When LiCu3TiS4 (P-43m) is measured, a = 5.506 Å (single crystal, 293 K, single-crystal X-ray diffraction).
Task: estimate the r2SCAN meta-GGA result for LiCu$_3$TiS$_4$ [P$\bar{4}$3m].
Answer: unit-cell parameter a 5.475 angstrom

When Be2SiO4 (R-3) is measured, the volume is 8.82 Å³/atom (diffraction).
Task: estimate the r2SCAN0 result for Be$_2$SiO$_4$ [R$\bar{3}$].
Answer: volume per atom 9 A^3/atom

Task: estimate the SCAN result for α-cadmium sulfate [Pmn21].
Answer: calculated smallest direct gap 4.25 eV

In experiments on Tm2ZnS4 (Pnma), the band gap is 3.6 eV (olivine type).
Q: What does HSEsol give for Tm2ZnS4 [Pnma] (remark: 4f levels left out)?
A: The calculated smallest direct gap is 3.22 eV.

Task: estimate the r2SCAN meta-GGA result for α-MnSO$_4$.
Answer: calculated E$_g$ 3.7 eV

Q: What does LAK give for Co2SiO4 [Pnma] (remark: in its own antiferromagnetic order)?
A: The total magnetic moment per atom is 0.0 μB per atom.

Task: estimate the r2SCAN meta-GGA result for MnGeAs$_2$ [I$\bar{4}$2d].
Answer: unit-cell parameter a 5.826 angstrom and lattice constant c 11.073 angstrom

In experiments on Fe (Im-3m), the ordered moment is 2.18 μB (for Fe, spin moment, 3d plus 4s, neutron diffraction).
Q: What does optB88-vdW give for bcc Fe [Im$\bar{3}$m]?
A: The Fe spin magnetic moment m$_s$ is 2.20 μ_B.